DFT results

SbBN2 [R32] (external pressure of 12 GPa) was studied in rev-vdW-DF2, where its volume equals 13 Å³/atom.
Hg2SSe [P-4m2] was studied in PBEsol+D3, where its volume equals 26 Å³/atom.
rock-salt NaF [Fm-3m] was studied in PBE+SOC, where its volume equals 13 Å³/atom. Measurements on NaF (Fm-3m) find a volume of 12.49 Å³/atom (341 K, diffraction).
RuO2 [P42/mnm] was studied in DFT (PBE), where its volume equals 11 Å³/atom. Measurements on it find a volume of 10.45 Å³/atom (diffraction).
Within DFT (PBE), Ni2P [P-62m] (-3.6% uniaxial strain along [0001]) is found to have a volume of 11 Å³/atom. In experiments on unstrained Ni2P (P-62m), the volume is 11.17 Å³/atom (diffraction).
In2PSb [P3m1] was studied in DFT (PBE), where its volume equals 31 Å³/atom.
Within SevenNet-0 (machine-learned potential), Cu2In2SnSb [P-4m2] is found to have a volume of 23 Å³/atom.
ZrO2 [Pca21] (uniaxially strained by -2.4% along [100]) was studied in rigid-ion Morse (force field), where its volume equals 11 Å³/atom. Experimentally, unstrained ZrO2 (Pca21) has a volume of 11.28 Å³/atom (diffraction).
Ba4Ti2PtO10 [Cmce] (uniaxially strained by +2% along [010]) was studied in PET-MAD-S 1.6 (machine-learned potential), where its volume equals 15 Å³/atom. Experimentally, unstrained Ba4Ti2PtO10 (Cmce) has a volume of 14.81 Å³/atom (diffraction).
HfTi3O8 [Immm] (uniaxially strained by -1% along [010]) was studied in DFT (PBE), where its volume equals 11 Å³/atom.
Within MACE-MPA-0 (machine-learned potential), monoclinic ZnWO4 (uniaxially strained by +1.5% along [100]) is found to have a volume of 12 Å³/atom. Experimentally, unstrained ZnWO4 (P2/c) has a volume of 11.07 Å³/atom (293 K, diffraction).
Ta2O5 [I4/mmm] (external pressure of 2 GPa) was studied in DFT (PBEsol), where its volume equals 19 Å³/atom. Measurements on Ta2O5 (Pmmm) at ambient pressure find a volume of 12.73 Å³/atom (diffraction).
Within PET-OMAD-S (machine-learned potential), Ti2ZrMoSi4 [Pm] (uniaxially strained by -2% along [001]) is found to have a volume of 15 Å³/atom.
Within SevenNet-l3i5 (machine-learned potential), cubic PbZrO3 [Pm-3m] is found to have a volume of 15 Å³/atom. When PbZrO3 (Pbam) is measured, the volume is 14.25 Å³/atom (300 K, diffraction).
Within DFT (PBE), SnAl2HfO6 [P4/mmm] is found to have a volume of 10 Å³/atom.
Ag3CuAl8 [C222] was studied in EAM (force field), where its volume equals 18 Å³/atom.
PtPdGe2 [Pmn21] (uniaxially strained by +2% along [100]) was studied in DFT (PBE), where its volume equals 17 Å³/atom.
LiV4Fe3O12 [R-3] was studied in PBE+U, where its volume equals 10 Å³/atom.
Within DFT (PBEsol), LiRuZn2 [Fm-3m] is found to have a volume of 13 Å³/atom.
Within DFT (PBE), ZrTa2NbN4 [Cmmm] (external pressure of 1.5 GPa) is found to have a volume of 11 Å³/atom.
Within PBE+D3(BJ), WMoS2Se2 [Pm] (-1% biaxial strain in the (001) plane) is found to have a volume of 18 Å³/atom.
Within DFT (PBE), Cd2Bi [P63/mmc] is found to have a volume of 27 Å³/atom.
Within DFT (PBEsol), InGa5P3As3 [Cm] is found to have a volume of 22 Å³/atom.
orthorhombic tridymite (SiO2) [C2221] (uniaxially strained by -2.4% along [100]) was studied in MACE-MPA-0 (machine-learned potential), where its volume equals 15 Å³/atom. When unstrained SiO2 (C2221) is measured, the volume is 15.08 Å³/atom (diffraction).
Within PET-OMAD-S (machine-learned potential), ZrAgTeSe [R3m] is found to have a volume of 23 Å³/atom.
BAs [P63/mmc] was studied in GFN1-xTB (tight binding), where its volume equals 17 Å³/atom. In experiments on BAs (F-43m), the volume is 13.63 Å³/atom (diffraction).
Ni3In2S2 shandite was studied in DFT (PBE), where its volume equals 17 Å³/atom.
Within PBE+D3(BJ), periclase (MgO) is found to have a volume of 9 Å³/atom. Experiment gives it a volume of 9.31 Å³/atom (296 K, diffraction).
Within r2SCAN meta-GGA, Ni8Ge3Si [Pmm2] is found to have a volume of 11 Å³/atom.
Within PET-OMat-S (machine-learned potential), FeAl2O4 [Fd-3m] (+1.5% biaxial strain in the (001) plane) is found to have a volume of 10 Å³/atom. Measurements on unstrained FeAl2O4 (Fd-3m) find a volume of 9.69 Å³/atom (diffraction).
Within DFT (PBEsol), Co3O4 [Fd-3m] (remark: doubtful) is found to have a volume of 9 Å³/atom. Experiment gives it a volume of 9.43 Å³/atom (296 K, diffraction).
Within rev-vdW-DF2, Sn4SiGe5 [Imm2] is found to have a volume of 28 Å³/atom.